Within PET-OMat-S (machine-learned potential), WReS4 in P-6m2 (remark: doubtful: it includes the strain energy of another functional's geometry) is found to have a formation energy of -0.54 eV/atom. Within PBE, O₁₀Sn₃Zr₂ in Cmmm, orthorhombic is found to have a formation energy of -2.30 eV/atom. In experiments on unstrained SrRuO3 (Pnma), the volume is 12.08 Å³/atom (diffraction). tetragonal SRO in I4/mcm, tetragonal (+3% [110] uniaxial strain) was studied in CHGNet 0.3.0 (machine-learned potential), where its volume equals 12.7 Å³/atom. Within PBE, a 2D slab of platinum diselenide (PtSe₂) (uniaxial strain of -1.2% in the sheet plane, transverse to the shortest primitive vector) (remark: doubtful: the k-points may have missed a band edge, or a crossing of bands) is found to have an electron effective mass of 0.29 m_e.